How well do first-principles methods describe Na2SrGeS4 (R3c)?

Lattice constant c: calculated: r2SCAN+D3 6.899 Å; r2SCAN+rVV10 6.912 Å; RPBE 7.128 Å; PBE+D3 6.898 Å; BEEF-vdW 7.03 Å; PBE0 6.961 Å; r2SCANh 6.938 Å; DFT-r2SCAN 6.948 Å; DFT (LDA) 6.805 Å; DFT-HSE06 6.962 Å; DFT-PBEsol 6.9 Å; vdW-DF-cx 6.926 Å; LAK 6.983 Å; DFT-PBE 7.011 Å | lab: 6.946 Å (296 K, diffraction)
Lattice constant a: calculated: SCAN 23.52 Å; revPBE+D3 23.2 Å; DFT-HSE06 23.76 Å; DFT (LDA) 23.06 Å; DFT-PBE 23.9 Å; rev-vdW-DF2 23.56 Å; vdW-DF2 24.11 Å; BEEF-vdW 23.89 Å; MS2 23.6 Å; DFT-PBEsol 23.48 Å; B3LYP 24.1 Å; DFT-r2SCAN 23.67 Å; optB86b-vdW 23.52 Å; PBE0 23.74 Å | lab: 23.543 Å (296 K, diffraction)
Density: calculated: DFT-r2SCAN 2.96 g/cm³ | lab: 2.998 g/cm³ (trigonal, calculated from lattice parameters)
Volume: calculated: DFT-PBE 24.09 Å³/atom; rVV10 23.53 Å³/atom; HSEsol 22.81 Å³/atom; PBE0 23.6 Å³/atom; DFT (LDA) 21.76 Å³/atom; BLYP 25.43 Å³/atom; OFR2 22.68 Å³/atom; DFT-r2SCAN 23.42 Å³/atom; DFT-HSE06 23.65 Å³/atom; vdW-DF-cx 23.08 Å³/atom; RPBE 25.47 Å³/atom; DFT-PBEsol 22.88 Å³/atom; MS2 23.22 Å³/atom; BEEF-vdW 24.14 Å³/atom | lab: 23.15 Å³/atom (296 K, diffraction)
Band gap: calculated: CAM-B3LYP, on the r2SCAN structure 6.64 eV; rev-vdW-DF2 2.49 eV; vdW-DF2 2.12 eV; PBE0 4.53 eV; DFT-PBE 2.55 eV; mBJ, on the r2SCAN structure 3.92 eV; PBE0, on the r2SCAN structure 4.53 eV; RPBE 2.60 eV; DFT-r2SCAN 3.16 eV; SCAN 3.09 eV; DFT-HSE06 3.82 eV; TASK, on the r2SCAN structure 3.96 eV; LAK 3.37 eV; r2SCANh 3.87 eV | lab: 3.8 eV (powder, optical absorption edge)